First-principles data

Measurements on C18H10Br2N2O4 (P21/c) find a volume of 11.17 Å³/atom (298 K, diffraction). Within HSE06+D3(BJ), C18H10Br2N2O4 [P21/c, No. 14] is found to have a cell volume per atom of 11.6 Å3/atom.

Within PBEsol, HfWNb2O8 [Cmmm, No. 65] (remark: without LO-TO splitting) is found to have a maximum zone-center phonon frequency (no LO-TO splitting) of 673 cm^-1.

Within PBEsol, IrZnCsCl6 [P312, No. 149] is found to have a formation energy of -1.11 eV/atom.

Within PBEsol, Ir2RuGe [Fm-3m, No. 225] is found to have a cell volume per atom of 14.3 Å3/atom.